We ran r²SCAN on Ga<sub>3</sub>Al<sub>4</sub>P<sub>6</sub>As [Cm] and found that its lattice constant a is 16.94 Å, its lattice constant b is 3.886 Å and its lattice constant c is 9.517 Å. We ran GGA-PBEsol on La4PdPtN4 [Cmmm] and found that its volume is 17 Å³/atom. When Be substituting for Ga (next to 3 As and 1 P) in InGa<sub>3</sub>PAs<sub>3</sub> [Pmm2] (sublattice concentration 1/12) is calculated with r²SCAN, the lattice constant a is 4.020 Å, the lattice constant b is 8.027 Å, the lattice constant c is 5.709 Å, the mean distance from the doped site to its 4 nearest neighbours is 2.278 Å and the change in volume per atom is -1.777 %. Measurements on Sb (amorphous) find a band gap of 0.1 eV. We ran N12-SX on Sb [Imma] and found that its computed band gap is 0.0 eV. When the (100) surface plane of Ni<sub>5</sub>O<sub>8</sub> (nickel oxide) [C2/m] (9.0 Å thick film) is calculated with vdW-DF2 (remark: not the ground state; doubtful: it includes the strain energy of another functional's geometry), the surface energy is 0.8 J/m2. When a neutral Pb antisite on the Br site (site 2 of 3) in Pb<sub>2</sub>SnBr<sub>6</sub> (lead tin bromide) [R-3m] (36-atom supercell, referenced to the pure elements) is calculated with r2SCAN+rVV10, the formation energy is 3.8 eV. When a neutral Bi-on-Te antisite (site 1 of 2) in Y4BiTe3 [I4/mmm] (40-atom cell) is calculated with r²SCAN (remark: doubtful: the average over energy may be far from the value at the Fermi level itself, and can even change the other way), the density of states within about 0.4 eV of the Fermi level is 0.487 states/eV per atom. We ran PBEsol+DMFT on a neutral native Au interstitial in Cs<sub>2</sub>AuMnBr<sub>6</sub> (cesium gold manganese bromide) [I4/mmm] (30 atoms per supercell) and found that its largest lasting moment of a d shell in the paramagnet is 4.683 μB and its largest instantaneous moment of a d shell is 4.721 μB. When a sheet of WMo2ReSe8 [Pm] (2 layers) is calculated with HSE06+D3(BJ), the computed band gap is 0.0 eV. We ran GGA-PBEsol on NiSn2 [Pnma] and found that its density of states within about 0.4 eV of the Fermi level is 0.488 states/eV per atom, its shear modulus (Hill average) is 26.92 GPa, its Young's modulus (Hill average) is 72.44 GPa, its Poisson's ratio (Hill average) is 0.346, its longitudinal speed of sound in a polycrystal is 3.693 km/s and its transverse speed of sound in a polycrystal is 1.794 km/s. When a neutral S vacancy (site 5 of 5) in Hf<sub>3</sub>ZrS<sub>5</sub>Se<sub>3</sub> [P3m1] (36-atom supercell, referenced to the pure elements) is calculated with GGA-PBEsol (remark: doubtful: it includes the strain energy of another functional's geometry), the formation energy is 3.9 eV. As measured, LuVO4 (I41/amd) has a volume of 12.80 Å³/atom (298 K, diffraction). We ran LDA on zircon LuVO<sub>4</sub> and found that its volume is 12 Å³/atom. When Ni<sub>4</sub>In<sub>6</sub>BiSb (nickel indium bismuth antimonide) [Amm2] is calculated with optPBE-vdW (remark: doubtful: it includes the strain energy of another functional's geometry), the formation energy is -0.1 eV/atom. We ran GGA-PBEsol on the (100) surface plane of Sr-Au-Zn-Sn compound SrAu<sub>2</sub>ZnSn [I-4m2] (6.6 Å thick film) and found that its surface energy is 0.9 J/m2. We ran optB88-vdW on a neutral In interstitial in Sr2In [P31m] (27-atom cell) and found that its density of states within about 0.4 eV of the Fermi level is 0.851 states/eV per atom. We ran r²SCAN on Sr<sub>3</sub>Ca<sub>15</sub>Bi<sub>2</sub>Te<sub>16</sub> (strontium calcium bismuth telluride) [P1] (distant pair) (remark: doubtful: the cells may be in different spin or electronic states, so their differences needn't come from the stated change) and found that its interaction energy of the pair (negative for attraction) is -0.194 eV. When Fe substituting for Ir in Ca4Ir [Pm-3m] (1 in 8) is calculated with GGA-PBEsol (remark: doubtful), the net spin moment of the cell is 2.743 μB. We ran HSE on LaCuSO [R3m] and found that its median energy of the optical transitions is 6.665 eV. When Co substituting for vanadium in Zr<sub>3</sub>VN<sub>4</sub> (zirconium vanadium nitride) [R-3m] (sublattice concentration 1/4) is calculated with PET-OMat-S (machine-learned potential), the substitution energy is 2.2 eV. When a neutral Ge vacancy (next to 2 Ge, 2 Si, 7 Ti and 1 W) in WTi7Si5Ge3 [Pm] (32-atom cell) is calculated with r²SCAN, the density of states within about 0.4 eV of the Fermi level is 0.650 states/eV per atom. When HfTi3Nb2N6 [P4/mmm] is calculated with GGA-PBEsol, the density of states within about 0.4 eV of the Fermi level is 0.415 states/eV per atom. We ran r²SCAN on a (100)-oriented Be<sub>2</sub>SnGeP<sub>4</sub> surface [I-4] (7.9 Å thick film) and found that its mean distance to the nearest neighbour is 2.211 Å, its distance between the film's outermost nuclei is 7.131 Å and its shortest distance between two atoms is 2.089 Å. We ran r²SCAN on the (10-10) surface plane of Mg-La-Ag compound MgLaAg<sub>2</sub> [P6<sub>3</sub>/mmc] (12.5 Å thick film) and found that its work function is 3.0 eV. We ran r2SCAN+D3(BJ) on a neutral Rh-on-Li antisite in LiScRhSb [F-43m] (64-atom cell) and found that its net spin moment of the cell is 2 μB and its largest spin moment on one atom is 0.817 μB. When Ba<sub>2</sub>LaNbO<sub>6</sub> (barium lanthanum niobium oxide) [C2/m] is calculated with HSE, the computed widest gap near the Fermi level is 4.580 eV and the computed gap between filled and empty levels is 4.580 eV. We ran GGA-PBEsol on Bi substituting for Sb in InGaAsSb [P222<sub>1</sub>] (sublattice concentration 1/8) and found that its substitution energy is 0.4 eV. When the (010) surface plane of Ti-Sn compound TiSn<sub>2</sub> [Fddd] (9.7 Å thick film) is calculated with GAM, the work function is 3.8 eV. We ran AM05 on MAX-phase Zr<sub>2</sub>InN and found that its density of states within about 0.4 eV of the Fermi level is 0.397 states/eV per atom. We ran HSEsol on a slab cut parallel to the (100) plane of YTe<sub>2</sub> (yttrium telluride) (thickness t ≈ 11 Å) (remark: doubtful) and found that its density of states within about 0.2 eV of the Fermi level is 0.297 states/eV per atom. When the (100) surface of SrAu2SnS4 [I222] (9.7 Å film) is calculated with r²SCAN, the mean distance to the nearest neighbour is 2.406 Å, the distance between the film's outermost nuclei is 10.29 Å and the shortest distance between two atoms is 2.270 Å. We ran HSE on a (010)-oriented TmSeO<sub>3</sub>Cl surface [Pnma] (6.9 Å thick film) and found that its largest spin moment on one atom is 1.968 μB. We ran HISS on a (11-20)-oriented Mg<sub>2</sub>Cd<sub>3</sub>SSe<sub>4</sub> surface [R3m] (4.2 Å thick film) and found that its computed band gap is 3.6 eV.